Calculated properties

r2SCAN+D3(BJ) run on GeAsSe [Pnna], biaxially strained by +2.25% in the (001) plane finished: lattice constant a = 5.196 Å, b-axis length = 10.41 Å, c = 11.61 Å, volumetric mass density = 4.792 g/cc, mean nearest-neighbour distance = 2.405 Å, smallest first-neighbour distance of germanium = 2.369 Å [observed: GeAsSe (Pnna): a = 5.062, b = 10.117, c = 11.687 Å (diffraction, on the paper's own axes); unstrained GeAsSe (Pnna): density = 5.03 g/cm³ (X-ray density, X-ray diffraction)]
HSE run on Sc2Ni6B [Fm-3m], +2.4% strain along [110], no Poisson relaxation finished: density of states within about 0.2 eV of the Fermi energy = 0.518 states/eV per atom, E(ε) − E(0) = 1.185 meV/atom, tension-positive uniaxial stress = 2.886 GPa
r²SCAN run on CaLaGaPb [Amm2] finished: polycrystalline transverse sound velocity = 2.150 km/s, Debye temperature Θ_D from the average sound velocity = 228.3 K
r²SCAN run on Sc3Co4Cu [R-3m] finished: E_form = -0.06 eV atom⁻¹
CHGNet 0.3.0 (machine-learned potential) run on In2SnGeGa2Se6 [Amm2], +2.25% biaxial strain in the (001) plane finished: cell volume per atom = 25.8 Å³/atom
vdW-DF3-opt1 run on Br [C2/m], P = 2 GPa finished: cell volume per atom = 27.6 Å³/atom [observed: Br (Cmce) at ambient pressure: volume = 32.57 Å³/atom (123 K, diffraction)]
r2SCANh+SOC run on RbIBr2 [R-3m], uniaxial strain ∥ [0001]: +1.2% finished: calculated E_g^dir = 2.884 eV
HSE run on YTiVIr2 [I-4m2] finished: density of states within about 0.2 eV of the Fermi energy = 0.496 states/eV per atom, shear modulus (VRH average) = 55.67 GPa, Young's modulus (Voigt–Reuss–Hill average) = 151.0 GPa, elastic modulus C11 = 250.8 GPa, elastic modulus C12 = 133.4 GPa, elastic modulus C13 = 137.0 GPa
RS-DDH run on Mg2ZrPbO6 [R3], in the Mg2ZrSnO6 lattice finished: calculated E_g^dir = 4.372 eV
SevenNet-l3i5 (machine-learned potential) run on MnCoPtAl [F-43m], biaxially strained by -0.5% in the (110) plane finished: E(ε) − E(0) = 0.440 meV/atom, direction-averaged in-plane stress σ_ip (positive for tension) = -1.058 GPa
MACE-MPA-0 (machine-learned potential) run on Pt4Si5 [I4/mmm] (remark: doubtful: it relaxed to a cell whose proportions differ from the given one's by over 8%) finished: lowest optical-branch frequency at the BZ center (negative for an imaginary mode) = -189.1 cm^-1
GGA-PBEsol run on SrCa4Mg [P4/mmm] finished: elastic modulus C33 = 19.85 GPa, elastic modulus C44 = 14.00 GPa, Voigt-Reuss-Hill Poisson ratio ν_VRH = 0.320, polycrystalline longitudinal sound velocity = 3.844 km/s, polycrystalline transverse sound velocity = 1.978 km/s, Debye temperature Θ_D from the average sound velocity = 194.4 K
r²SCAN run on MgGa2SSe3 [P1], uniaxial strain ∥ [001]: +1% finished: E(ε) − E(0) = 0.403 meV/atom, tension-positive uniaxial stress = 0.582 GPa
PET-OMat-S (machine-learned potential) run on Eu2CdAsSb [Cmc21] finished: E_form = -0.91 eV atom⁻¹
HSE12s run on Mn2HfTeO8 [Cmmm] finished: calculated E_gap = 0.00 eV
GGA-PBEsol run on ordered Al0.5Ga0.5VO4 [Cm], in the AlGaNb2O8 lattice (remark: doubtful) finished: electron effective mass m* = 2.96 m₀
PET-OMAD-S (machine-learned potential) run on Nb8Ga [I4/mmm] finished: bulk elastic modulus = 149 GPa
GGA-PBEsol run on TiSiO4 [F-43m] finished: cell volume per atom = 20.5 Å³/atom
r²SCAN run on Bi [Pnma], at 2 GPa (remark: doubtful) finished: density of states within about 0.2 eV of the Fermi energy = 0.368 states/eV per atom
PET-MAD-S 1.6+D3(BJ) (machine-learned potential) run on Kr [P63/mmc], P = 1.5 GPa finished: cell volume per atom = 36.2 Å³/atom
GGA-PBEsol run on Ag3TlGa2Se6 [C2/m] finished: calculated E_gap = 0.00 eV
r²SCAN run on ordered Mo0.5W0.5Ir2Cd [P4/mmm] finished: density of states within about 0.2 eV of the Fermi energy = 0.498 states/eV per atom
PET-OMat-S (machine-learned potential) run on TaNb3As2N2 [Cm], at 3 GPa finished: cell volume per atom = 14.1 Å³/atom
BEEF-vdW run on Rb2MnCl6 [Fm-3m], up-up-down-down antiferromagnetic order finished: net spin moment = 0.00 μ_B/atom
r²SCAN run on Ti4Mo3 [R-3m] finished: elastic modulus C33 = 189.5 GPa, elastic modulus C44 = 48.75 GPa, Voigt-Reuss-Hill Poisson ratio ν_VRH = 0.395, polycrystalline longitudinal sound velocity = 5.559 km/s, polycrystalline transverse sound velocity = 2.319 km/s, Debye temperature Θ_D from the average sound velocity = 309.6 K
GGA-PBEsol run on AgAlSiTe4 [I-4] finished: electron effective mass m* = 0.39 m₀
r²SCAN run on AgCu2HfSe4 [I-42m] finished: E_form = -0.57 eV atom⁻¹
GGA-PBEsol run on ZrGeO4 [I41/a], +4.5% shear strain between [100] and [001] (remark: doubtful) finished: reciprocal of the direction-averaged inverse hole effective mass = 1.380 m₀
MACE-MPA-0 (machine-learned potential) run on SrTlO3 [Pm-3m] finished: cell volume per atom = 15.9 Å³/atom
HSE run on Cs2Te5 [C2/m], on the lattice of Rb2Te5 finished: mean nearest-neighbour distance = 3.084 Å, mean Cs-site bond distance (CN = 10) = 3.931 Å
r²SCAN run on W3BC3 [Imm2] finished: density of states within about 0.2 eV of the Fermi energy = 0.491 states/eV per atom
GGA-PBEsol run on NbAu6Ag [C2/m] finished: density of states within about 0.2 eV of the Fermi energy = 0.449 states/eV per atom